{"formula": "orthorhombic tin rhenium oxide (Sn₁₁ReO₂₄)", "sg": "#47", "xc": "r2SCAN", "volume [Å^3/atom]": 12.0}
{"formula": "rhombohedral Bi₂AsTe", "sg": "#166", "xc": "r²SCAN+rVV10", "volume [Å^3/atom]": 29.6}
{"formula": "rhombohedral bismuth telluride", "xc": "r²SCAN+D4", "volume [Å^3/atom]": 35.4, "experiment": "volume 33.95 Å³/atom (diffraction)"}
{"formula": "In28Ga3AsO48", "sg": "P-1", "xc": "HSEsol", "volume [Å^3/atom]": 12.4}
{"formula": "cubic intermetallic Gd₃Ni₆Ga₂", "sg": "#229", "xc": "r2SCAN", "volume [Å^3/atom]": 15.9}
{"formula": "orthorhombic intermetallic Eu₃Au", "sg": "#62", "xc": "r2SCAN", "volume [Å^3/atom]": 34.4}
{"formula": "orthorhombic barium nickel germanide (BaNi₅Ge₃)", "sg": "#63", "xc": "r2SCAN", "volume [Å^3/atom]": 15.5}
{"formula": "Ta4NbGe3", "sg": "I4/mcm", "xc": "r2SCAN", "volume [Å^3/atom]": 16.5}
{"formula": "tetragonal yttrium aluminum nitride (Y₄Al₂N)", "sg": "#139", "xc": "r²SCAN+rVV10", "volume [Å^3/atom]": 24.2}
{"formula": "rhombohedral zirconium nitride (Zr₃N₂)", "sg": "#167", "xc": "r2SCAN", "volume [Å^3/atom]": 14.5}
{"formula": "cubic Ca₃NF₃", "sg": "#221", "xc": "r²SCAN+rVV10", "volume [Å^3/atom]": 15.4}
{"formula": "tetragonal intermetallic Nb₄W₅", "sg": "#139", "xc": "r2SCAN", "volume [Å^3/atom]": 16.7}